First-principles data

When tetragonal MoRe8 in I4/mmm is calculated with HSE06 hybrid DFT, the near-Fermi-level density of states (DOS, window half-width ≈ 0.2 eV) is 0.752 states/eV per atom. When LaRu2SiAs in I4mm is calculated with r2SCAN meta-GGA, the softest optical mode frequency at q = 0 (negative if unstable) is 114.6 cm^-1. We ran TM on Zr2Ge in I4/mcm and found that its heat of formation is -0.9 eV per atom. When tetragonal Ca2H2BrI in P4mm is calculated with PET-MAD-S 1.6+D3(BJ) (machine-learned potential), the elastic stiffness constant C44 is 20.24 GPa, the polycrystalline Poisson's ratio ν (Hill average) is 0.218, the longitudinal wave velocity of the polycrystalline aggregate is 3.988 km/s, the transverse wave speed cT in a polycrystalline solid is 2.394 km/s and the elastic Debye temperature θD is 285.8 K. When rhombohedral SrCrF6 in R-3m is calculated with SOGGA11, the calculated bandgap is 0.0 eV. When hexagonal Ag5Sn in P-62m is calculated with r2SCAN meta-GGA, the softest optical mode frequency at q = 0 (negative if unstable) is 61.27 cm^-1. We ran DFT-LDA on rhombohedral YSc3O6 in R-3 (remark: doubtful: it includes the strain energy of another functional's geometry) and found that its heat of formation is -3.8 eV per atom. When rhombohedral ZnAlPS in R3m is calculated with PBE0-1/3, the calculated direct band gap is 4.410 eV. We ran PET-OMat-S (machine-learned potential) on tetragonal TiIrPt2 in P4/mmm and found that its elastic stiffness constant C44 is 180.8 GPa, its polycrystalline Poisson's ratio ν (Hill average) is 0.266, its longitudinal wave velocity of the polycrystalline aggregate is 5.011 km/s, its transverse wave speed cT in a polycrystalline solid is 2.832 km/s and its elastic Debye temperature θD is 380.2 K. We ran HSE06 hybrid DFT on CaFe2O4-type SrIn2O4 and found that its calculated bandgap is 3.5 eV. In experiments on it, the band gap is 3.6 eV (tunnel structure). When orthorhombic Pb3S4 in Pbam is calculated with r2SCAN meta-GGA, the heat of formation is -0.5 eV per atom. We ran r2SCAN meta-GGA on CsCl-type RuAl (+1% (110) biaxial strain) and found that its atomic volume is 13 Å³/atom. As measured, unstrained RuAl (Pm-3m) has a volume of 13.39 Å³/atom (diffraction).